First-principles data

vdW-DF3-opt2 gives rock-salt silver bromide (Fm-3m, no. 225) (remark: without LO-TO splitting) a highest zone-center phonon of 87 cm-1. In experiments on AgBr (Fm-3m), the highest zone-centre phonon is 79 cm⁻¹ (290 K, far-infrared reflection).